First-principles data

cubic TiW in Pm-3m, +1.2% uniaxial strain parallel to [111] / r²SCAN (remark: without LO-TO splitting) / maximum zone-center phonon frequency (no LO-TO splitting): 248 1/cm
rhombohedral lithium metaarsenate in R-3c, +1.5% (0001) biaxial strain / RPBE / calculated Eg (direct): 2.548 eV
monoclinic SnGe2SiO8 in C2 / rigid-ion Morse (force field) / lowest Γ-point phonon frequency excluding acoustic modes (imaginary reported as negative): 50.42 1/cm
hexagonal RhPtCu6 in P-6m2 / SevenNet-l3i5 (machine-learned potential) / stiffness matrix element C44: 38.54 GPa
inverse spinel MgGa2O4 in Imma, -2.4% uniaxial strain along [010] / GGA-PBE / mean atomic volume: 10.4 A^3/atom
trigonal InSc3Al2N6 in P3m1 / PET-OMAD-S (machine-learned potential) / bulk modulus: 154 GPa
Al2PAs in R3m, +2% biaxial strain in the (0001) plane / GW (G0W0@PBEsol) / calculated band gap: 1.99 eV
orthorhombic cobalt monosilicide in Pmmn / TPSS (remark: doubtful: it includes the strain energy of another functional's geometry) / ΔE (vs. P213 phase): 195.7 meV atom⁻¹
cubic V6GaSi in Pm-3, +1.5% (001) biaxial strain / GGA-PBE / mean atomic volume: 13.6 A^3/atom
hexagonal LaCdGa in P-6m2 / rSCAN / calculated band gap: 0.00 eV
trigonal SrCdZnAs2 in P3m1, +3% (0001) biaxial strain / GGA-PBEsol / εzz (z normal to the (0001) plane): -2.195 %
tetragonal NiIn3 in P4/mmm / GGA-PBE (remark: doubtful) / electronic density of states near the Fermi level (within about 0.2 eV): 0.496 states/eV per atom
tetragonal NaAuTe in P4/nmm / r²SCAN (remark: doubtful: the gap is so narrow that the bands may be crossed or inverted) / calculated Eg (direct): 0.080 eV
anatase-type stannic oxide, -3% (100) biaxial strain / rigid-ion Morse (force field) / mean atomic volume: 12.6 A^3/atom [measured: unstrained SnO2 (P42/mnm): volume = 11.92 Å³/atom (diffraction)]
RuNi5Cu2Al8 in Cmmm / SCAN (remark: doubtful: it includes the strain energy of another functional's geometry) / enthalpy of formation: -0.70 eV per atom
V2CO in R-3m / LDA / enthalpy of formation: -1.41 eV per atom